Computed values

When a (010) slab of monoclinic InGa₃N₃As in Cm (7.0 Å slab) is calculated with DFT-PBEsol, the electron affinity is 4.52 eV.

We ran DFT-r2SCAN on monoclinic Cu₄ZrSnS₆ in Cm and found that its density is 4.557 g/cm^3, its mean nearest-neighbor separation is 2.317 Å, its a-axis lattice constant is 6.671 Å, its b-axis length is 11.34 Å, its c lattice constant is 6.638 Å and its conventional unit-cell parameter β is 107.7 deg.

We ran SOGGA on a (100) slab of tetragonal CaRhAsF in P4/nmm (10.0 Å slab) and found that its calculated energy gap is 0.00 eV.

We ran r²SCAN+rVV10 on V_Sb⁰ in trigonal Zr₂Ni₄GaSb in P-3m1 (32-atom cell, chemical potentials of the pure elements) and found that its energy of formation is 3.37 eV.

When P_S (5-fold site) in tetragonal RhCo₈S₈ in I4/mmm (sublattice concentration 1/16) is calculated with HISS, the density of states within about 0.4 eV of the Fermi energy is 0.124 states/eV per atom.

We ran HSE06+D3(BJ) on Te substituting for S in NbMoSSe3 in Pmm2 (1 in 4) and found that its density of states within about 0.4 eV of the Fermi energy is 0.276 states/eV per atom.

When Oᵢ⁰ in rhombohedral In₂Ga₂S₃Se in R3m (32-atom cell, chemical potentials of the pure elements) is calculated with DFT (LDA) (remark: doubtful: it includes the strain energy of another functional's geometry), the energy of formation is -0.41 eV.

In experiments on bulk PbHfO3 (perovskite, Pbam), the band gap is 3.4 eV (optical measurement). When a (110) slab of monoclinic PbHfO₃ in C2/m (14.9 Å slab) is calculated with DFT-HSE06, the calculated minimum direct band gap is 3.717 eV.

We ran r²SCAN+rVV10 on a (11-20) slab of rhombohedral SrAg₂Zn in R3m (9.1 Å slab) and found that its WF is 3.49 eV.

We ran DFT-HSE06 on orthorhombic Sn₄As₃Se in Cmmm and found that its calculated energy gap is 0.00 eV.

We ran r²SCAN+D3(BJ)-ATM on Ga_Zn in monoclinic CsRb₃Zn₂Sn₂ in Pm (sublattice concentration 1/8) and found that its net spin magnetic moment per cell is 1 μ_B and its maximum site-projected spin moment is 0.122 μ_B.

We ran r²SCAN+SOC on Al_Sn (site 2 of 2) in tetragonal TaPd₁₂Sn₃ in P4/mmm (sublattice concentration 1/6) and found that its density of states within about 0.4 eV of the Fermi energy is 0.227 states/eV per atom.

When a (100) slab of tetragonal NbVO₅ in P4/nmm (6.8 Å slab) is calculated with optPBE-vdW (remark: doubtful: it includes the strain energy of another functional's geometry), the surface formation energy is 0.64 J m-2.

We ran DFT-PBEsol on a (10-10) slab of trigonal Rh₇Co₂ in P-31m (7.9 Å slab) (remark: not the ground state) and found that its surface formation energy is 2.70 J m-2.

When a (010) slab of monoclinic Ag₄SiSe₄ in Cm (4.4 Å slab) is calculated with MACE-MPA-0 (machine-learned potential), the surface formation energy is 0.29 J m-2.

When Be_Al in delafossite CuAlO₂ in R-3m (sublattice concentration 1/7) is calculated with r²SCAN+D3(BJ)-ATM, the ΔE_sub is 2.96 eV.